Simulation summary

[r2SCAN] Ni3In in P63/mmc, spins alternating (0001) planes (remark: doubtful: it includes the strain energy of another functional's geometry): energy relative to the ferromagnetic start = 0.14 meV per Ni atom
[MGGAC] Ga₄SeS₃ in #8 (remark: doubtful): mean electron effective mass = 0.51 m_e
[r2SCAN] RhFe₃ in #59 (remark: doubtful: it relaxed to a cell whose proportions differ from the given one's by over 8%): lowest optical phonon at the zone centre (negative if imaginary) = -64.31 cm⁻¹
[PBEsol] CrHgO₂ in #166, spins parallel: volume = 13 Å³/atom
[HSE12s] CsCuAs in C2/m, -1.5% biaxial strain in the (100) plane, other dimensions held (remark: doubtful: the k-mesh, or the interpolation on it, may be too coarse): energy relative to the unstrained cell = 3.369 meV/atom, mean in-plane stress, positive in tension = -1.114 GPa
[WC] V₇Ni in #229: volume = 13 Å³/atom
[HSE06] B2 IrAl in Pm-3m: density of states within about 0.2 eV of the Fermi level = 0.135 states/eV per atom, shear modulus (Hill average) = 126.6 GPa, Young's modulus (Hill average) = 326.4 GPa, elastic constant C11 = 393.7 GPa, elastic constant C12 = 190.4 GPa, elastic constant C44 = 146.6 GPa
[HSE06+D3] C6H14N4O6 in P21/c, +3% biaxial strain in the (100) plane: lattice constant a = 4.833 Å, lattice constant b = 10.71 Å, lattice constant c = 10.47 Å, density = 1.501 g/cm³, mean distance to the nearest neighbour = 1.101 Å, shortest distance from C to its first shell of neighbours = 1.086 Å; vs measured: C6H14N4O6 (P21/c): a = 5.108, b = 10.539, c = 10.223 Å (200 K, X-ray diffraction, on the paper's own axes)
[HISS+SOC] AuPb in P63/mmc: bulk modulus = 71 GPa
[PBEsol] CdAsP in #5: volume = 23 Å³/atom
[revTPSS] SnGeSi3 in C2/m: calculated band gap = 0.3 eV
[HSE06@PBE] AlGaN₂ in #156: calculated band gap = 4.1 eV
[GFN1-xTB (tight binding)] Si₂CN₄ in #41: mean electron effective mass = 1.60 m_e
[PBEsol] D024 TiPt₃, -1% biaxial strain in the (0001) plane (remark: doubtful: the average over energy may be far from the value at the Fermi level itself, and can even change the other way): density of states within about 0.4 eV of the Fermi level = 0.555 states/eV per atom
[HSE06] SrTiV₂O₈ in #164, started as P-3: calculated band gap = 3.8 eV
[vdW-DF-cx] Ni₃Pd₂CuSn₂ in #6, on the lattice of Ni3Au2CuSn2: density of states within about 0.2 eV of the Fermi level = 0.612 states/eV per atom